Au4Pd3 (I4/mmm, no. 139) by SevenNet-l3i5 (machine-learned potential) (remark: without LO-TO splitting) → top zone-centre optical mode 154 cm-1
LiLuC2O6 (R-3, no. 148) by PBEsol (remark: without LO-TO splitting) → top zone-centre optical mode 1433 cm-1
Pd2B (C2/m, no. 12) by PBEsol (remark: without LO-TO splitting) → top zone-centre optical mode 563 cm-1
Ta2NbRu (P4/mmm), -2.25% biaxial strain in the (100) plane, other dimensions held by PBEsol (remark: without LO-TO splitting) → top zone-centre optical mode 277 cm-1
MgTlO6I (P312, no. 149) by r2SCAN (remark: without LO-TO splitting) → top zone-centre optical mode 708 cm-1
magnesium gallium selenide (R-3m, no. 166) by r2SCAN+D3(BJ) (remark: without LO-TO splitting) → top zone-centre optical mode 331 cm-1
Sr2HfTe4 (Pbam, no. 55) by r2SCAN (remark: without LO-TO splitting) → top zone-centre optical mode 165 cm-1
ZrMoS4 (Pm, no. 6), -1.5% isotropic strain within the (001) plane by GFN1-xTB (tight binding) (remark: doubtful: it relaxed to a cell whose proportions differ from the given one's by over 8%; without LO-TO splitting) → top zone-centre optical mode 348 cm-1
BaZnOPo (P63mc, no. 186) by r2SCAN (remark: without LO-TO splitting) → top zone-centre optical mode 567 cm-1
PbRuTeO6 (P312, no. 149), 10 GPa by PBEsol (remark: without LO-TO splitting) → top zone-centre optical mode 660 cm-1
CuSbSiTe4 (I-4) by r2SCAN (remark: without LO-TO splitting) → top zone-centre optical mode 346 cm-1
stannite-type Cu2HgSnSe4 by r2SCAN (remark: without LO-TO splitting) → top zone-centre optical mode 229 cm-1
HfZr3Hg2 (P4mm, no. 99), at the lattice parameters of HfZr3Pt2 by PET-OMAD-S (machine-learned potential) (remark: without LO-TO splitting) → top zone-centre optical mode 223 cm-1
magnesium selenate (I-4, no. 82), +0.75% isotropic strain within the (001) plane by r2SCAN (remark: without LO-TO splitting) → top zone-centre optical mode 916 cm-1
Mg2Ge (Pnma) by r2SCAN (remark: without LO-TO splitting) → top zone-centre optical mode 302 cm-1
MgZnO2 (P-4m2, no. 115), -1% isotropic strain within the (001) plane by PBEsol (remark: without LO-TO splitting) → top zone-centre optical mode 618 cm-1
KPbSb (P63mc, no. 186) by r2SCAN (remark: without LO-TO splitting) → top zone-centre optical mode 151 cm-1
Cd3Hg3S4Se2 (P3m1, no. 156) by r2SCAN (remark: without LO-TO splitting) → top zone-centre optical mode 284 cm-1
RuNO2F6 (Cmmm), at 4.5 GPa by r2SCAN+D3(BJ) (remark: without LO-TO splitting) → top zone-centre optical mode 2461 cm-1
chalcostibite copper antimony disulfide by r2SCAN (remark: without LO-TO splitting) → top zone-centre optical mode 341 cm-1; vs measured: CuSbS2 (orthorhombic chalcostibite, Pnma): highest zone-centre phonon 332 cm⁻¹ (film, Raman spectroscopy)
Ba3HfZrTiO9 (P3m1, no. 156), -1% isotropic strain within the (0001) plane by HSE06 (remark: without LO-TO splitting) → top zone-centre optical mode 815 cm-1
CuIrGeS4 (Imma) by PBEsol (remark: without LO-TO splitting) → top zone-centre optical mode 419 cm-1
TaW3Mo2 (Cmm2, no. 35) by PBEsol (remark: without LO-TO splitting) → top zone-centre optical mode 252 cm-1
MgAgAl4 (C2/m, no. 12), +0.8% isotropic strain within the (001) plane by EAM (force field) (remark: without LO-TO splitting) → top zone-centre optical mode 324 cm-1
Mg6CuAg (I4/mmm, no. 139) by PET-OMat-S (machine-learned potential) (remark: without LO-TO splitting) → top zone-centre optical mode 244 cm-1
Ni2Ag3 (R-3m, no. 166) by r2SCAN (remark: without LO-TO splitting) → top zone-centre optical mode 225 cm-1
BaBi2O4 (C2/m, no. 12), +2.4% (100) biaxial strain, out-of-plane dimension fixed by r2SCAN+D3(BJ) (remark: without LO-TO splitting) → top zone-centre optical mode 668 cm-1
ZrTaFe2 (P4/mmm, no. 123), at the lattice parameters of ZrTaRu2 by HISS (remark: doubtful; without LO-TO splitting) → top zone-centre optical mode 225 cm-1
delta-Sb2Te, +3% isotropic strain within the (0001) plane by BEEF-vdW (remark: without LO-TO splitting) → top zone-centre optical mode 157 cm-1; vs measured: Sb2Te (P-3m1): highest zone-centre phonon 162 cm⁻¹ (film, Raman at room temperature)
KSrRhH6 (F-43m, no. 216), +2% isotropic strain within the (110) plane by r2SCAN (remark: without LO-TO splitting) → top zone-centre optical mode 1894 cm-1
tin(IV) selenide (R-3m, no. 166), 6 GPa by vdW-DF3-opt1 (remark: without LO-TO splitting) → top zone-centre optical mode 247 cm-1
Al4BAs4Sb (R3m) by PBEsol (remark: without LO-TO splitting) → top zone-centre optical mode 613 cm-1